Computed values

CTiW (P3m1) by DFT-PBEsol (remark: without LO-TO splitting) => highest optical phonon frequency at Γ 689 1/cm
AgCuNi4Sn2 (P4/mmm), -1% uniaxial strain parallel to [100] by DFT-PBE => mean density of states in a window of roughly ±0.2 eV centred on EF 0.648 states/eV per atom
Ti2W3 (Fmmm) by PET-MAD-S 1.6 (machine-learned potential) => average volume per atom 16.1 Å3/atom
ordered W0.5Mo0.5SSe (P-6m2), under biaxial strain of +3.6% in the (0001) plane, other dimensions fixed by PBE+D3(BJ) => strain-induced change in total energy 36.53 meV atom⁻¹, mean biaxial stress (tension positive) 8.102 GPa
CuFeH6K2 (P4/mmm) by DFT-PBE => average volume per atom 11.3 Å3/atom
Ta2O5 (Cmmm), started as Cmmm by MACE-MPA-0 (machine-learned potential) => average volume per atom 14.2 Å3/atom [measured: Ta2O5 (Pmmm): volume 12.73 Å³/atom (diffraction)]
PdCd3 (Pm-3m) by DFT-PBE => mass density 9.560 g cm⁻³, mean nearest-neighbour distance 3.009 Å, a-axis length 4.256 Å, Cd-site bond length averaged over the 12 nearest neighbours 3.009 Å
CuAgCl2 (P-4m2), at 1 GPa by MACE-MPA-0 (machine-learned potential) (remark: without LO-TO splitting) => highest optical phonon frequency at Γ 216 1/cm
PtSb2 (P31m), fixed PtBi2 cell by r2SCAN+D3(BJ) => mean density of states in a window of roughly ±0.4 eV centred on EF 0.414 states/eV per atom
hexagonal La2O3 by MACE-MPA-0 (machine-learned potential) => average volume per atom 16.5 Å3/atom [measured: La2O3 (Ia-3): volume 18.62 Å³/atom (diffraction)]
anhydrite (CaO4S), under biaxial strain of +1% in the (100) plane, other dimensions fixed by r2SCAN+rVV10 => CBM effective mass 0.51 m_0
Ag3AuIn4 (P3m1) by rSCAN (remark: doubtful: it includes the strain energy of another functional's geometry) => formation energy 0.01 eV per atom
Cs2HfBr3I3 (R3m) by HSE06@PBE => theoretical minimum vertical band gap 3.598 eV
Bi2SeTe2, atomically thin sheet, -1% in-plane uniaxial strain perpendicular to the shortest lattice vector by HSE06@PBE => theoretical minimum vertical band gap 1.756 eV
Au2Ti (I4/mmm), under biaxial strain of +1.6% in the (001) plane, other dimensions fixed by DFT (LDA) => net spin moment 0.00 Bohr magnetons per atom
beta-ClNZr, (0001)-plane biaxial strain: -4.5% by rev-vdW-DF2 => directionally averaged hole effective mass (harmonic mean) 0.760 m_0, strain-induced change in total energy 59.48 meV atom⁻¹, mean biaxial stress (tension positive) -12.95 GPa